- TaWMoC₂ (space group R3m): DFT (PBEsol) ρ 13.61 g/cc, average nearest-neighbour interatomic distance 2.134 angstrom, a 3.056 angstrom, unit cell dimension c 21.94 angstrom, average W-site bond length (6 nearest neighbors) 2.181 angstrom
- AlB2-type NbB₂ (space group P6/mmm): DFT (PBE) N(E) within ~0.2 eV of E_F 0.344 states/eV per atom, average v_F 8.133 10⁵ m/s
- LuScP₂O₈ (space group I4̄m2): AM05 atomic volume 11 Å^3/atom
- Li₂ZnGe (space group F4̄3m): BLYP atomic volume 15 Å^3/atom; vs experiment: volume = 14.28 Å³/atom (diffraction)
- SnPbTe₂ (space group P4/mmm): WC (remark: doubtful: it includes the strain energy of another functional's geometry) PbTe–SnTe mixing energy (Fm3̄m endmembers as reference) 6.845 meV/atom
- ordered AlAs₀.₅Sb₀.₅ (space group P4̄m2), -2.4% uniaxial strain along [001]: DFT (PBEsol) mean lateral strain ε_lat 0.828 %
- ordered Ti₀.₅Zr₀.₅C (space group I4₁/amd): DFT-LDA N(E) within ~0.2 eV of E_F 0.153 states/eV per atom
- PbSb2O6-type SrSb₂O₆ (space group P3̄1m): PET-OMAD-S (machine-learned potential) Hill shear modulus 44.80 GPa, modulus of elasticity (Hill average) 115.7 GPa, elastic tensor component C11 217.4 GPa, elastic tensor component C12 103.1 GPa, elastic tensor component C13 49.72 GPa, elastic tensor component C33 94.44 GPa